Calculated properties

| Crystal | Space group | Case | expt. | Theory | Result |
|---|---|---|---|---|---|
| MgZnSSe | R3m | at 1 GPa | - | r2SCAN | length of lattice vector a 3.981 Å; lattice parameter c 39.18 Å; density 3.720 g/cm^3; average nearest-neighbor distance 2.405 Å; min. Zn–1NN distance 2.327 Å; maximum first-shell bond length around zinc 2.445 Å |
| La₂YO₃ | C2/m | - | - | PBEsol | length of lattice vector a 6.039 Å; b-axis lattice constant 3.487 Å; lattice parameter c 8.805 Å; density 7.428 g/cm^3; average nearest-neighbor distance 2.426 Å; average distance between Y and its 6 nearest neighbours 2.342 Å |
| ScNi3B2 | P6/mmm | - | - | r2SCAN | length of lattice vector a 4.834 Å; lattice parameter c 3.058 Å; density 6.510 g/cm^3; average nearest-neighbor distance 2.190 Å; average distance between Ni and its 4 nearest neighbours 2.070 Å |
| Mg₂Cd₃S₄Se | Imm2 | +1.5% biaxial strain in the (001) plane | - | r2SCAN | length of lattice vector a 4.200 Å; b-axis lattice constant 4.208 Å; lattice parameter c 28.41 Å; density 3.923 g/cm^3; average nearest-neighbor distance 2.512 Å; min. Se–1NN distance 2.563 Å |
| Pt₇Ni₂ | P3̄1m | - | - | r2SCAN | length of lattice vector a 4.766 Å; lattice parameter c 6.660 Å; density 18.80 g/cm^3; average nearest-neighbor distance 2.663 Å; min. Pt–1NN distance 2.660 Å; maximum first-shell bond length around platinum 2.871 Å |
| AgHg₂GaS₄ | I4̄2m | -1% biaxial strain in the (001) plane | - | HSE06 | length of lattice vector a 5.793 Å; lattice parameter c 11.30 Å; density 6.192 g/cm^3; average nearest-neighbor distance 2.393 Å; min. Hg–1NN distance 2.555 Å; maximum first-shell bond length around mercury 2.555 Å |
| C15 LuIr₂ | - | - | a = 7.453 Å (diffraction) | r2SCAN | length of lattice vector a 7.463 Å; density 17.88 g/cm^3; average nearest-neighbor distance 2.790 Å |
| SnPbGe2Si8 | P1 | - | - | r2SCAN | length of lattice vector a 6.944 Å; b-axis lattice constant 6.955 Å; lattice parameter c 6.973 Å; density 4.201 g/cm^3; average nearest-neighbor distance 2.400 Å; min. Ge–1NN distance 2.402 Å |
| Ga₂Al₃N₅ | R3m | at 6 GPa | - | r2SCAN | length of lattice vector a 3.099 Å; lattice parameter c 37.96 Å; density 4.583 g/cm^3; average nearest-neighbor distance 1.881 Å; min. Al–1NN distance 1.864 Å; maximum first-shell bond length around aluminum 1.889 Å |
| Au₂HgGeTe₄ | I4̄2m | - | - | r2SCAN | length of lattice vector a 6.395 Å; lattice parameter c 12.40 Å; density 7.715 g/cm^3; average nearest-neighbor distance 2.700 Å |
| B₃PAsSb | Cm | +1.6% uniaxial strain along [100] | - | r2SCAN | length of lattice vector a 11.56 Å; b-axis lattice constant 3.423 Å; lattice parameter c 4.869 Å; density 4.972 g/cm^3; average nearest-neighbor distance 2.039 Å; min. Sb–1NN distance 2.216 Å |
| In₂GaN₃ | P3̄m1 | -1% biaxial strain in the (0001) plane | - | PBEsol | length of lattice vector a 3.157 Å; lattice parameter c 7.882 Å; density 8.331 g/cm^3; average nearest-neighbor distance 2.222 Å; min. N–1NN distance 2.162 Å; maximum first-shell bond length around nitrogen 2.301 Å |
| Sc₂ZrZn | P4mm | - | - | r2SCAN | length of lattice vector a 3.268 Å; lattice parameter c 8.109 Å; density 4.726 g/cm^3; average nearest-neighbor distance 2.953 Å |
| ThOsH6 | R-3m | at 6 GPa | - | r2SCAN | length of lattice vector a 4.484 Å; lattice parameter c 11.36 Å; density 10.79 g/cm^3; average nearest-neighbor distance 1.775 Å; min. H–1NN distance 1.677 Å; maximum first-shell bond length around hydrogen 1.677 Å |
| KMg₄Sb₃ | R3̄m | +2% biaxial strain in the (0001) plane | - | HSE06 | length of lattice vector a 4.822 Å; lattice parameter c 37.49 Å; density 3.310 g/cm^3; average nearest-neighbor distance 2.916 Å; min. Mg–1NN distance 2.736 Å; maximum first-shell bond length around magnesium 3.013 Å |
| Sn₂SiGeO₈ | I4̄m2 | - | - | r2SCAN | length of lattice vector a 6.518 Å; lattice parameter c 6.210 Å; density 5.869 g/cm^3; average nearest-neighbor distance 1.751 Å |
| rock salt SnAs | - | at 3 GPa | SnAs (rock-salt, Fm-3m) at ambient pressure: a = 5.68 Å | PBEsol | length of lattice vector a 5.644 Å; density 7.152 g/cm^3; average nearest-neighbor distance 2.822 Å; min. As–1NN distance 2.822 Å; maximum first-shell bond length around arsenic 2.822 Å; volumetric strain -3.685 % |
| MgAg2TiS4 | I-4 | - | - | r2SCAN | length of lattice vector a 5.747 Å; lattice parameter c 11.00 Å; density 3.805 g/cm^3; average nearest-neighbor distance 2.368 Å |
| InAsS | P2₁/m | - | - | PBEsol | length of lattice vector a 3.957 Å; b-axis lattice constant 3.845 Å; lattice parameter c 8.420 Å; density 5.759 g/cm^3; average nearest-neighbor distance 2.546 Å; β (conventional cell) 93.24 deg |
| MgYScHfO₆ | R3 | -3.6% biaxial strain in the (0001) plane | - | r2SCAN | length of lattice vector a 5.243 Å; lattice parameter c 14.65 Å; density 6.179 g/cm^3; average nearest-neighbor distance 2.029 Å; min. Hf–1NN distance 2.009 Å; maximum first-shell bond length around hafnium 2.150 Å |
| Ba2LaTaO6 | C2/m | - | - | HSE06 | length of lattice vector a 10.51 Å; b-axis lattice constant 6.085 Å; lattice parameter c 6.148 Å; density 7.133 g/cm^3; average nearest-neighbor distance 2.176 Å; β (conventional cell) 125.1 deg |
| Sb₂Te₃ | C2/m | - | Sb2Te3 (R-3m): density = 6.5 g/cm³ (300 K) | r2SCAN+D3(BJ) | length of lattice vector a 7.416 Å; b-axis lattice constant 4.277 Å; lattice parameter c 10.63 Å; density 6.346 g/cm^3; average nearest-neighbor distance 3.028 Å; average distance between Sb and its 6 nearest neighbours 3.080 Å |
| CdHg2Te3 | P3m1 | - | - | r2SCAN | length of lattice vector a 4.647 Å; lattice parameter c 11.37 Å; density 7.002 g/cm^3; average nearest-neighbor distance 2.842 Å |
| Pb₃SnSe₄ | R3̄m | -3% biaxial strain in the (0001) plane | - | r2SCAN | length of lattice vector a 4.210 Å; lattice parameter c 43.85 Å; density 7.817 g/cm^3; average nearest-neighbor distance 3.030 Å; min. Sn–1NN distance 2.990 Å; maximum first-shell bond length around tin 2.990 Å |
| InGa2Al2As5 | I-4m2 | - | - | r2SCAN | length of lattice vector a 4.070 Å; lattice parameter c 28.84 Å; density 4.748 g/cm^3; average nearest-neighbor distance 2.478 Å |
| Al₄AsSb₃ | P3m1 | +1.5% uniaxial strain along [0001] | - | r2SCAN | length of lattice vector a 4.260 Å; lattice parameter c 14.30 Å; density 4.050 g/cm^3; average nearest-neighbor distance 2.601 Å; min. As–1NN distance 2.498 Å; maximum first-shell bond length around arsenic 2.572 Å |
| SnHgS₂ | P3̄m1 | - | - | r2SCAN | length of lattice vector a 3.657 Å; lattice parameter c 9.211 Å; density 5.970 g/cm^3; average nearest-neighbor distance 2.844 Å |
| Cr₂Pd | P4/nmm | at 2 GPa | - | r2SCAN | length of lattice vector a 2.823 Å; lattice parameter c 9.438 Å; density 9.289 g/cm^3; average nearest-neighbor distance 2.452 Å; average of the 8 shortest interatomic distances from the Cr site 2.463 Å |
| CoSn₂ | Fm3̄m | - | - | r2SCAN | length of lattice vector a 6.139 Å; density 8.509 g/cm^3; average nearest-neighbor distance 2.658 Å; average distance between Sn and its 4 nearest neighbours 2.658 Å |
| Ti₄ZnCoN₂ | Amm2 | -1.2% biaxial strain in the (010) plane | - | PBEsol | length of lattice vector a 4.093 Å; b-axis lattice constant 2.943 Å; lattice parameter c 15.31 Å; density 6.191 g/cm^3; average nearest-neighbor distance 2.138 Å; min. Ti–1NN distance 2.016 Å |
| Mg6TiO8 | Fm-3m | - | - | HSE06 | length of lattice vector a 8.423 Å; density 3.575 g/cm^3; average nearest-neighbor distance 2.031 Å; min. O–1NN distance 1.945 Å; maximum first-shell bond length around oxygen 2.112 Å |
| Ba4P2O | Cmce | -1% biaxial strain in the (001) plane | - | r2SCAN | length of lattice vector a 7.099 Å; b-axis lattice constant 16.46 Å; lattice parameter c 7.569 Å; density 4.711 g/cm^3; average nearest-neighbor distance 2.869 Å; min. O–1NN distance 2.613 Å |